compound, space group, case, theory, remark, result, experiment
Cl₂CoP₂Ti₂, "Cm, no. 8", -, PET-OMat-S (machine-learned potential), -, bulk modulus B_0 35 GPa, -
ordered Ge₀.₂₅Si₀.₇₅O₂, "P3, no. 143", -1.5% biaxial strain in the (0001) plane, PBE0@PBE, -, calculated bandgap 7.54 eV, -
BN, P-6m2, -, r²SCAN+rVV10, -, lowest zone-centre optic mode frequency (negative when imaginary) 46.99 1/cm, -
lutetium manganese tin germanide (LuMn₆Sn₄Ge₂), "P6/mmm, no. 191", -, PBE, -, volume 16.4 Å³ per atom, -
Ti4Nb4Si5Ge3, Pm, +1.5% uniaxial strain along [100], PBEsol, -, volume 15.4 Å³ per atom, -
LiO₄SeV, "Pnma, no. 62", -, PBE+U, -, "calculated k-mesh bandgap (can be wider than the actual bandgap, values under 0.1 eV given as 0) 1.64 eV", -
In2PBr, -, "sheet, +1.2% biaxial strain in its plane", PBEsol, -, average nearest-neighbor distance ⟨d_NN⟩ 2.654 Å; vertical distance between the top and bottom atoms 9.332 Å; shortest P nearest-neighbour distance 2.562 Å; longest P bond length in the first coordination shell 2.844 Å, -
calcium boride (CaB₆), "Pm3̄m, no. 221", -, PBEsol, -, volume 10.1 Å³ per atom, volume = 10.17 Å³/atom (diffraction)
scandium indium germanide (ScInGe), "F4̄3m, no. 216", on the lattice of ScAuGe, PET-MAD-S 1.6 (machine-learned potential), -, elastic modulus C11 57.74 GPa; elastic modulus C12 139.6 GPa; elastic modulus C44 -43.26 GPa, -
NbReS2Te2, Pm, -, PBE, -, density of electronic states g(E) within roughly 0.4 eV on either side of the Fermi level 0.450 states/eV per atom, -
CdCu₂GeSe₄, "I4̄2m, no. 121", -, r2SCAN, without LO-TO splitting, ω_max(Γ) 264 1/cm, "CdCu2GeSe4 (Pmn21): highest zone-centre phonon = 277 cm⁻¹ (powder, 295 K, micro-Raman)"
indium gallium aluminum phosphide (In₄GaAl₂P₇), "R3m, no. 160", -, SevenNet-0+D3(BJ) (machine-learned potential), -, elastic modulus C44 22.54 GPa, -
ordered Sc₀.₇₅Al₀.₂₅N, "C2/m, no. 12", -0.8% biaxial strain in the (001) plane, HSE06, -, calculated lowest direct band-gap energy E_dir 2.518 eV, -
AlB₃N₃P, "Imm2, no. 44", at 3 GPa, GFN1-xTB (tight binding), -, hole effective mass (harmonic mean over directions) 1.019 m₀, -
TaSbO5, Pm, -, HSE06@PBE, -, calculated bandgap 3.29 eV, -
SeTeW, -, "nanosheet, +2% biaxial strain in its plane", PBE, -, average nearest-neighbor distance ⟨d_NN⟩ 2.636 Å; vertical distance between the top and bottom atoms 3.453 Å; shortest W nearest-neighbour distance 2.581 Å; longest W bond length in the first coordination shell 2.746 Å, -
scandium indium nitride (Sc₂InN₃), "P3̄m1, no. 164", -, PBE, -, calculated bandgap 1.06 eV, -
α-CsSnI3, Pm-3m, +0.8% uniaxial strain along [001], PBE, -, ΔE vs. the undeformed cell 0.333 meV per atom; uniaxial stress (tension positive) 0.262 GPa, -
HgCdSeTe, Pmm2, -, PBE, -, mass per unit volume 6.460 g cm⁻³; average nearest-neighbor distance ⟨d_NN⟩ 2.756 Å; a-axis lattice constant 4.558 Å; unit cell dimension b 4.566 Å; unit cell dimension c 6.418 Å; average of the 4 shortest interatomic distances from the Hg site 2.799 Å, -
tantalum molybdenum sulfide (TaMoS₄), "P6̄m2, no. 187", -, LDA, doubtful: it includes the strain energy of another functional's geometry, heat of formation -1.15 eV/atom, -
2H-Ge, -, -, PET-MAD-S 1.6 (machine-learned potential), without LO-TO splitting, ω_max(Γ) 290 1/cm, "highest zone-centre phonon = 299 cm⁻¹ (4-layer polytype, powder, Raman)"
vanadium tungsten selenide (VWSe₄), -, "nanosheet, +1% biaxial strain in its plane", LDA, -, density of electronic states g(E) within roughly 0.2 eV on either side of the Fermi level 0.655 states/eV per atom, -
AsCCrTi, "R3m, no. 160", -, PBEsol, -, density of electronic states g(E) within roughly 0.4 eV on either side of the Fermi level 0.767 states/eV per atom, -
HgPbSSe, "Pmm2, no. 25", -, PBEsol, -, density of electronic states g(E) within roughly 0.2 eV on either side of the Fermi level 0.201 states/eV per atom; mean magnitude of the group velocity on the Fermi surface 6.139 10⁵ m/s, -